Computed values

Compound, Symmetry, Theory, Remark, Result, measured
CrTaC2, P4/mmm, DFT-PBEsol, -, formation energy -0.21 eV atom⁻¹, -
SC16 GaAs, Pa-3, DFT-PBEsol, doubtful; without LO-TO splitting, highest Γ-point phonon frequency 248 cm-1, GaAs (F-43m): highest zone-centre phonon = 269 cm⁻¹ (far-infrared ellipsometry)